DFT-HSE06 run on monoclinic Cu2SiS3 (Cc) finished: calculated direct gap Eg^dir = 2.46 eV [measured: band gap = 2.56 eV (powder)]
r2SCANh run on F₈O₄₀SeTi₈Tl₈W₇ (C2) finished: heat of formation = -2.46 eV atom⁻¹